Calculated properties

Formula; Symmetry; Theory; Volume per atom [Å³ per atom]; observed
orthorhombic Li2CaI4; Pmn2_1, orthorhombic; r2SCAN+rVV10; 36; -
MnV4O5; Cm; r2SCAN+U; 11; -
orthorhombic FeGaCrO6; I2_12_12_1, orthorhombic; DFT-PBE; 30; -
orthorhombic Sr3Cr2O5; Immm, orthorhombic; r2SCAN+U; 14; -
orthorhombic CaNiRu2B2; Cmmm, orthorhombic; DFT (r2SCAN); 12; -
orthorhombic beryllium telluride; Pnma, orthorhombic; DFT (r2SCAN); 26; -
Sr2NiSbO6; I4/m; r2SCAN+U; 12; -
KLiTe; P4/nmm; DFT (r2SCAN); 30; volume 30.12 Å³/atom (diffraction)
trigonal LiMo2S4F; P-3m1, trigonal; r2SCAN+rVV10; 16; -
SnGeSeS; P63mc; r2SCAN+rVV10; 25; -
rhombohedral thallium hydroxide; R-3m, rhombohedral; rev-vdW-DF2; 18; -
CrCl3; C2/m; r2SCAN+U+rVV10; 22; CrCl3 (P3212): volume 22.60 Å³/atom (diffraction)